First-principles data

DFT (PBE) run on TaNbC2 [P-6m2], +2.4% biaxial strain in the (10-10) plane, other dimensions held finished: D(E) averaged from about 0.2 eV below to about 0.2 eV above E_F = 0.222 states/eV per atom, strain energy = 28.35 meV per atom, mean in-plane stress (negative in compression) = 16.37 GPa
RPBE run on Li3Cu3PAs [P3m1] finished: D(E) averaged from about 0.2 eV below to about 0.2 eV above E_F = 0.062 states/eV per atom
LAK run on SnSi₂ [P3̄m1] finished: D(E) averaged from about 0.2 eV below to about 0.2 eV above E_F = 0.196 states/eV per atom
r2SCAN meta-GGA run on 1T-PdTe₂, at 2 gigapascals finished: D(E) averaged from about 0.2 eV below to about 0.2 eV above E_F = 0.463 states/eV per atom, mean magnitude of the group velocity on the Fermi surface = 6.878 10⁵ m/s, melting point = 1027 K [expt.: PdTe2 (CdI2 type, P-3m1) at ambient pressure: melting point 740 °C]
r2SCAN meta-GGA run on ZnGeSi₂N₄ [I4̄], at 8 gigapascals finished: D(E) averaged from about 0.2 eV below to about 0.2 eV above E_F = 0.067 states/eV per atom
PW91 run on Co₂PdNi [Cmmm] finished: D(E) averaged from about 0.2 eV below to about 0.2 eV above E_F = 1.086 states/eV per atom, mean magnitude of the group velocity on the Fermi surface = 3.215 10⁵ m/s, spin polarization near E_F = -74.21 %, largest on-site spin moment = 1.797 μ_B
DFT (PBEsol) run on Ti3Zn [Pmm2], +1.5% biaxial strain in the (001) plane, other dimensions held finished: D(E) averaged from about 0.2 eV below to about 0.2 eV above E_F = 1.067 states/eV per atom, mean magnitude of the group velocity on the Fermi surface = 1.446 10⁵ m/s, strain energy = 3.886 meV per atom, mean in-plane stress (negative in compression) = 3.787 GPa
r2SCAN meta-GGA run on B2 IrAl [Pm-3m], at 8 GPa (remark: doubtful) finished: D(E) averaged from about 0.2 eV below to about 0.2 eV above E_F = 0.212 states/eV per atom, mean magnitude of the group velocity on the Fermi surface = 5.298 10⁵ m/s
r2SCAN+rVV10 run on MnFeTe2 [P-3m1] finished: D(E) averaged from about 0.2 eV below to about 0.2 eV above E_F = 0.319 states/eV per atom, spin polarization near E_F = 72.35 %, largest on-site spin moment = 3.880 μ_B
PW91 run on RuNi [R3̄m], +1.6% isotropic strain within the (0001) plane finished: D(E) averaged from about 0.2 eV below to about 0.2 eV above E_F = 1.470 states/eV per atom, mean magnitude of the group velocity on the Fermi surface = 3.491 10⁵ m/s, strain energy = 10.29 meV per atom, mean in-plane stress (negative in compression) = 7.809 GPa
DFT (PBE) run on CoPd [R3̄m] finished: D(E) averaged from about 0.2 eV below to about 0.2 eV above E_F = 1.162 states/eV per atom, mean magnitude of the group velocity on the Fermi surface = 3.389 10⁵ m/s, spin polarization near E_F = -75.73 %, largest on-site spin moment = 1.919 μ_B, direction-averaged ω_p = 6.440 eV, intraband plasma frequency ω_p (E ∥ ab) = 6.655 eV [expt.: CoPd (alloy, Fm-3m): ordered moment 2 μB (for Co, neutron diffuse scattering)]
DFT (PBE) run on Cd₂Na [P6₃/mmc], at 6 gigapascals finished: D(E) averaged from about 0.2 eV below to about 0.2 eV above E_F = 0.304 states/eV per atom
PBE+D3(BJ) run on TaNbS₂Se₂ [P3m1] finished: D(E) averaged from about 0.2 eV below to about 0.2 eV above E_F = 0.830 states/eV per atom
DFT (PBE) run on B2 FeCo finished: D(E) averaged from about 0.2 eV below to about 0.2 eV above E_F = 0.682 states/eV per atom, mean magnitude of the group velocity on the Fermi surface = 4.006 10⁵ m/s, spin polarization near E_F = -53.94 %, largest on-site spin moment = 2.802 μ_B [expt.: ordered moment 2.9 μB (for Fe)]
r2SCAN meta-GGA run on NbAl₂ [Fm3̄m] (remark: doubtful) finished: D(E) averaged from about 0.2 eV below to about 0.2 eV above E_F = 0.984 states/eV per atom, mean magnitude of the group velocity on the Fermi surface = 4.142 10⁵ m/s
DFT (PBEsol) run on WTiO4 [Cmmm], +1.5% biaxial strain in the (001) plane, other dimensions held finished: D(E) averaged from about 0.2 eV below to about 0.2 eV above E_F = 0.603 states/eV per atom, strain energy = 7.812 meV per atom, mean in-plane stress (negative in compression) = 8.207 GPa
AM05 run on CdSnSbCl [Amm2] finished: D(E) averaged from about 0.2 eV below to about 0.2 eV above E_F = 0.294 states/eV per atom, mean magnitude of the group velocity on the Fermi surface = 7.565 10⁵ m/s
DFT-LDA run on hexagonal MoP, -2.25% isotropic strain within the (0001) plane finished: D(E) averaged from about 0.2 eV below to about 0.2 eV above E_F = 0.341 states/eV per atom, mean magnitude of the group velocity on the Fermi surface = 6.957 10⁵ m/s, strain energy = 18.93 meV per atom, mean in-plane stress (negative in compression) = -9.723 GPa
DFT (PBE) run on FeIr₂Ni₄Ge [P4/mmm] finished: D(E) averaged from about 0.2 eV below to about 0.2 eV above E_F = 0.808 states/eV per atom, spin polarization near E_F = -16.84 %, modulus of rigidity (Hill average) = 92.00 GPa, Hill-averaged Young's modulus = 241.8 GPa, elastic tensor component C11 = 381.2 GPa, elastic tensor component C12 = 117.2 GPa
DFT (PBE) run on Pt₂NiCd [C2/m] finished: D(E) averaged from about 0.2 eV below to about 0.2 eV above E_F = 0.969 states/eV per atom, mean magnitude of the group velocity on the Fermi surface = 3.352 10⁵ m/s
DFT (PBEsol) run on Ba2NbTiO6 [P4/mmm], +4.5% shear strain between [100] and [001] finished: D(E) averaged from about 0.2 eV below to about 0.2 eV above E_F = 0.217 states/eV per atom, strain energy = 8.363 meV per atom, τ_shear = 4.602 GPa
DFT (PBE) run on WZrS₂Te₂ [P6̄m2] finished: D(E) averaged from about 0.2 eV below to about 0.2 eV above E_F = 0.551 states/eV per atom
rev-vdW-DF2 run on VSi₃C₄ [P3m1], at the lattice parameters of NbSi₃C₄ finished: D(E) averaged from about 0.2 eV below to about 0.2 eV above E_F = 0.275 states/eV per atom, spin polarization near E_F = -20.29 %, largest on-site spin moment = 0.571 μ_B
r2SCAN meta-GGA run on B2NP [P-3m1] finished: D(E) averaged from about 0.2 eV below to about 0.2 eV above E_F = 0.268 states/eV per atom, mean magnitude of the group velocity on the Fermi surface = 10.26 10⁵ m/s